Computed values

Task: estimate the r2SCAN meta-GGA result for Ba₂ZrTiO₆ (Fm3̄m, cubic).
Answer: mean atomic volume 13.7 Å^3/atom

Task: estimate the DFT (PBEsol) result for KPrH₂ (P3̄m1, trigonal).
Answer: lowest Γ-point phonon frequency excluding acoustic modes (imaginary reported as negative) 55.49 cm-1

Q: What does PBE+D3(BJ) give for Sn₃SSe₅ (P3m1, trigonal) (under uniaxial strain of -4.5% in the [0001] direction)?
A: The mean lateral strain ε_lat is 0.754 %.

Task: estimate the r2SCAN meta-GGA result for LuScAl₄O₈ (C2/m, monoclinic).
Answer: electronic density of states near the Fermi level (within about 0.4 eV) 0.255 states/eV per atom

Q: What does revPBE give for a 2D slab of tungsten telluride (under an in-plane biaxial strain of +1.5%)?
A: The electronic density of states near the Fermi level (within about 0.2 eV) is 0.142 states/eV per atom, the strain energy per atom is 5.912 meV atom⁻¹ and the average in-plane stress σ2D (+ tensile, − compressive) is 1.706 N/m.

Task: estimate the HSE06@PBE result for NaAg₃I₄ (P4̄3m, cubic) ((001) biaxial strain, ε = +0.75%).
Answer: theoretical band gap Eg 2.87 eV

Task: estimate the PET-OMat-S (machine-learned potential) result for Ni₂AgAl (Fm3̄m, cubic) (at the lattice parameters of Ni₂GaAl).
Answer: lowest Γ-point phonon frequency excluding acoustic modes (imaginary reported as negative) 198.9 cm-1

Task: estimate the DFT (PBEsol) result for Ga₃Al₃PAs₅ (P3m1, trigonal) (at the lattice parameters of In₃Al₃PAs₅).
Answer: theoretical band gap Eg 0.46 eV

Q: What does PET-OMAD-S (machine-learned potential) give for InAs (Pa-3)?
A: The K0 is 53 GPa.
Experiment gives InAs (F-43m) a bulk modulus of 57.9 GPa (from measured elastic constants).

Task: estimate the PBEsol+D3 result for MgZn₂Se₃ (P3m1, trigonal).
Answer: formation energy from the elements -0.82 eV atom⁻¹

Q: What does DFT (PBEsol) give for HfTi₃O₈ (Cm, monoclinic) ((001) biaxial strain, ε = -2.4%)?
A: The mean atomic volume is 12.1 Å^3/atom.

Task: estimate the HSE06 hybrid DFT result for rhombohedral aluminum trifluoride.
Answer: theoretical band gap Eg 10.31 eV
In the lab, it shows a band gap of 11.0 eV (approximate value).

Q: What does r2SCAN meta-GGA give for cubic CaMoO₃ (under 3 GPa pressure)?
A: The mean atomic volume is 12.0 Å^3/atom.
Experiment gives CaMoO3 (Pnma) at ambient pressure a volume of 11.84 Å³/atom (diffraction).

Task: estimate the DFT (PBEsol) result for zinc-blende aluminum arsenide ((110) biaxial strain, ε = -1.6%).
Answer: reciprocal of the direction-averaged inverse hole effective mass 0.240 m0

Task: estimate the r2SCAN meta-GGA result for NiAl₅ (C2/m, monoclinic) ((001) biaxial strain, ε = +1.5%).
Answer: electronic density of states near the Fermi level (within about 0.2 eV) 0.363 states/eV per atom and average of the two in-plane principal stresses (tension taken as positive) 2.927 GPa

Task: estimate the GW (G0W0@PBEsol) result for double perovskite Cs₂AgInF₆ (Fm3̄m, cubic).
Answer: theoretical band gap Eg 4.69 eV